cubic Cs$_2$MgI$_4$ (cesium magnesium iodide) (#227) was studied in HSE, where its calculated E$_g$ (direct) equals 4.25 eV.

Within HSE, cubic lithium orthoplumbate (#215) is found to have a calculated E$_g$ (direct) of 3.07 eV.

orthorhombic CaBe$_2$Se$_3$ (calcium beryllium selenide) (#36) was studied in HSE, where its calculated E$_g$ (direct) equals 3.30 eV.

AgFe3O6 (R3) was studied in r²SCAN+U, where its calculated E$_g$ (direct) equals 0.62 eV.

monoclinic Li$_2$In$_2$SiTe$_6$ (#9) was studied in r²SCANh, where its calculated E$_g$ (direct) equals 1.61 eV, its calculated electronic band gap E$_g$ with SOC included equals 1.47 eV, its mass density equals 4.76 g/cm3 and its energy above the lowest-energy combination of other phases equals 8 meV per atom.

Within HSE, tetragonal ZrP$_2$S$_6$ (#84) is found to have a calculated E$_g$ (direct) of 2.83 eV.

orthorhombic Tl$_2$CuTaSe$_4$ (thallium copper tantalum selenide) (#70) was studied in HSE, where its calculated E$_g$ (direct) equals 2.41 eV.

LiDyS2 (P-3m1) was studied in HSE (remark: 4f levels left out), where its calculated E$_g$ (direct) equals 3.34 eV.

hexagonal sodium zinc antimonide (#194) was studied in HSEsol, where its calculated E$_g$ (direct) equals 1.49 eV, its mass density equals 4.57 g/cm3 and its energy above the lowest-energy combination of other phases equals 17 meV per atom.

orthorhombic MnFeAsTe (#25) was studied in HSE, where its calculated E$_g$ (direct) equals 1.23 eV.

Within HSE, KLuS2 (R-3m) is found to have a calculated E$_g$ (direct) of 4.27 eV and a mass density of 4.63 g/cm3.

triclinic HgTaBr$_7$ (mercury tantalum bromide) (#1) was studied in HSE, where its calculated E$_g$ (direct) equals 3.08 eV.

Within r²SCAN, orthorhombic P$_2$SeS$_2$ (#24) (spin-unpolarized) is found to have a calculated E$_g$ (direct) of 2.32 eV.

hexagonal europium difluoride (#186) was studied in r²SCAN, where its calculated E$_g$ (direct) equals 0.37 eV.

Within r²SCANh, orthorhombic Cu$_2$WO$_4$ (copper tungsten oxide) (#42) is found to have a calculated E$_g$ (direct) of 1.26 eV and a mass density of 6.79 g/cm3. Experiment gives Cu2WO4 (P1) a band gap of 1.97 eV (powder, diffuse reflectance).

PbCdOCl2 (P21/c) was studied in HSE, where its calculated E$_g$ (direct) equals 4.36 eV.

Within HSE, orthorhombic calcium metaborate (#40) is found to have a calculated E$_g$ (direct) of 8.72 eV.

Th2SiTe2 (R-3m) was studied in r²SCAN+rVV10, where its calculated E$_g$ (direct) equals 0.30 eV.

orpiment (diarsenic trisulfide) (#14) was studied in HSE, where its calculated E$_g$ (direct) equals 2.94 eV. As measured, As2S3 (phase not stated) has a smallest direct gap of 2.9 eV (single crystal, optical absorption and reflectivity).

Within r²SCAN+rVV10, orthorhombic BiZnO$_2$I (#38) is found to have a calculated E$_g$ (direct) of 2.44 eV.

orthorhombic silver orthovanadate (#43) was studied in HSE, where its calculated E$_g$ (direct) equals 2.57 eV.

cubic K$_3$TeF (#221) was studied in HSE, where its calculated E$_g$ (direct) equals 3.48 eV.

HgZnF4 (I41/a) was studied in HSE, where its calculated E$_g$ (direct) equals 4.19 eV.

α-MoO3 (Pnma) was studied in HSE, where its calculated E$_g$ (direct) equals 4.26 eV. Experiment gives MoO3 (orthorhombic alpha-MoO3, Pnma) a smallest direct gap of 3.2 eV (nanostructure, diffuse reflectance spectroscopy).